TeF4 (P212121): theory against experiment

Formation energy
- expt.: -1032.2 kJ/mol, or -2.1396 eV/atom (formation enthalpy, 298 K)
- calculated, HSE06+D3: -2.13 eV/atom
- calculated, r²SCAN+rVV10: -2.271 eV/atom
- calculated, r²SCAN+D4: -2.251 eV/atom
- calculated, r2SCAN: -2.231 eV/atom

Density
- expt.: 4.21 g/cm³ (orthorhombic, single crystal, from lattice constants, X-ray diffraction)
- calculated, PBE+D3(BJ): 4.211 g/cm³
- calculated, r²SCAN+rVV10: 4.78 g/cm³
- calculated, r²SCAN+D4: 4.59 g/cm³
- calculated, r2SCAN: 4.33 g/cm³
- calculated, HSE06+D3: 4.33 g/cm³

Volume
- expt.: 16.07 Å³/atom (diffraction)
- calculated, PBE+D3(BJ): 16.05 Å³/atom
- calculated, HSE06+D3: 15.61 Å³/atom
- calculated, r²SCAN+D4: 14.73 Å³/atom
- calculated, r2SCAN: 15.6 Å³/atom
- calculated, r²SCAN+rVV10: 14.15 Å³/atom
- calculated, MACE-MPA-0+D3(BJ) (machine-learned potential): 16.09 Å³/atom